First-principles data

## rock-salt NbC (Fm-3m)
DFT (r2SCAN) results
remark: without LO-TO splitting
highest phonon wavenumber at q = 0 (without LO–TO splitting): 512 1/cm
observed: zone-centre TO phonon = 17 THz (zone-centre optical mode, TO and LO not distinguished)

## zinc-blende CdS (F-43m)
MS2 results
remark: without LO-TO splitting
highest phonon wavenumber at q = 0 (without LO–TO splitting): 231 1/cm
observed: CdS (F-43m): highest zone-centre phonon = 246 cm⁻¹ (film, 4.1 nm, 100 K, in situ resonant Raman)

## TiSrO3 (P4mm)
DFT (PBE) results
remark: without LO-TO splitting
highest phonon wavenumber at q = 0 (without LO–TO splitting): 544 1/cm
observed: TiSrO3 (cubic perovskite, Pm-3m): highest zone-centre phonon = 546 cm⁻¹ (earlier experimental reports)

## zinc-blende SiGe
GFN1-xTB (tight binding) results
remark: without LO-TO splitting
highest phonon wavenumber at q = 0 (without LO–TO splitting): 332 1/cm
observed: Si0.5Ge0.5 (diamond-type random alloy, Fd-3m): highest zone-centre phonon = 490 cm⁻¹ (film, 300 K, Raman scattering)

## B2 YRh (Pm-3m), at 2 GPa
DFT (r2SCAN) results
remark: without LO-TO splitting
highest phonon wavenumber at q = 0 (without LO–TO splitting): 151 1/cm

## gamma-AlTi, -1% axial strain in the [100] direction
DFT (PBEsol) results
remark: without LO-TO splitting
highest phonon wavenumber at q = 0 (without LO–TO splitting): 310 1/cm

## CuBa2Se3 (P-6)
SevenNet-0 (machine-learned potential) results
remark: without LO-TO splitting
highest phonon wavenumber at q = 0 (without LO–TO splitting): 247 1/cm

## AlGa2P3 (I-4m2), -1.5% (001) biaxial strain
MACE-MPA-0 (machine-learned potential) results
remark: without LO-TO splitting
highest phonon wavenumber at q = 0 (without LO–TO splitting): 441 1/cm

## GeSi2 (P-3m1), +1% (0001) biaxial strain
DFT (r2SCAN) results
remark: without LO-TO splitting
highest phonon wavenumber at q = 0 (without LO–TO splitting): 495 1/cm

## ZrHfN2 (P-6m2), +3.6% axial strain in the [0001] direction
PET-MAD-S 1.6 (machine-learned potential) results
remark: without LO-TO splitting
highest phonon wavenumber at q = 0 (without LO–TO splitting): 597 1/cm

## wurtzite GaAs, -2.4% axial strain in the [1-100] direction
GFN1-xTB (tight binding) results
remark: without LO-TO splitting
highest phonon wavenumber at q = 0 (without LO–TO splitting): 226 1/cm
observed: GaAs (P63mc): highest zone-centre phonon = 267 cm⁻¹ (nanostructure, Raman scattering at room temperature)

## CdTe, -1.6% axial strain in the [001] direction
Stillinger-Weber (force field) results
remark: without LO-TO splitting
highest phonon wavenumber at q = 0 (without LO–TO splitting): 171 1/cm
observed: unstrained CdTe (F-43m): highest zone-centre phonon = 141 cm⁻¹ (Raman scattering)